First-principles data

| Compound | Symmetry | Method | Result | observed |
|---|---|---|---|---|
| Ti4Fe3SrO12 | Im-3 | r2SCAN | net magnetic moment μ 0.6 μB per atom | - |
| rock-salt HfN | - | SevenNet-l3i5 (machine-learned potential) | G_Hill 117.9 GPa; isotropic Young's modulus in the Voigt–Reuss–Hill (VRH) scheme 307.2 GPa; stiffness matrix element C11 487.9 GPa; stiffness matrix element C12 145.3 GPa; stiffness matrix element C44 91.47 GPa; νH 0.303 | shear modulus 202 GPa (cubic), Young's modulus 530 GPa (fcc), C11 679 GPa (rock salt), C12 119 GPa (rock salt), C44 150 GPa (295 K, neutron scattering), Poisson's ratio 0.25 (cubic) |